Computed values

When Sc20Ir11 [Amm2] (no spin) is calculated with r2SCAN, the ΔEf is -0.83 eV/atom. We ran a fit to the RPA's screening (on r2SCAN's bands) on Cd3SiO5 [P4/nmm] and found that its inverse range of the dielectric screening is 1.40 Å⁻¹. When La₃Ni₄Ga₄ [I-43m] is calculated with r2SCAN, the bulk modulus B0 is 96 GPa. When CaTi₂SnO₆ [Amm2] is calculated with G0W0@r2SCAN (with r2SCAN's spin-orbit coupling added), the calculated G₀W₀+SOC gap difference Eg(direct) − Eg(fundamental) is 0.00 eV. We ran r2SCAN on MgTiNi [P4/nmm] and found that its magnetization M is 0.00 Bohr magnetons per atom. When Sr₄Hf₃O₁₀ [I4/mmm] is calculated with DD-r2SCANH with spin-orbit coupling, the calculated band gap is 6.46 eV. When ZnAlAsSe [Pmm2] is calculated with r2SCAN, the hydrogenic donor ionization energy ED is 24.4 meV, the donor Bohr radius is 28.7 Å and the static permittivity εs in the screened Coulomb potential of a point charge is 10.3. We ran r2SCAN on the (111) surface plane of L12-ordered CoPt₃ (remark: on (111), S next to Co and Pt, H to Pt) and found that its final-state energy for H₂S dissociation onto adjacent sites (r2SCAN) is -1.24 eV. When Ba₂NiOsO₆ [P-3m1] is calculated with r2SCAN, the density is 7.72 g cm⁻³, the E_hull (compound itself excluded from the hull) is -20 meV/atom, the cohesive energy is 5.46 eV/atom and the D(EF) is 0.55 per eV per atom. Experimentally, Li3PO4 (Pnma) has an optical gap of 8.16 eV (single crystal, 293 K, optical absorption edge at K = 100 cm-1). When β-Li3PO4 [Pmn21] is calculated with HSE06, the calculated smallest valence-to-conduction band separation at the same k-point is 8.13 eV. When TcIr7 [Fm-3m] is calculated with r2SCAN, the ΔEf is -0.07 eV/atom. We ran r2SCAN on CrOF [Pmmn] and found that its V/N is 11.1 A^3/atom.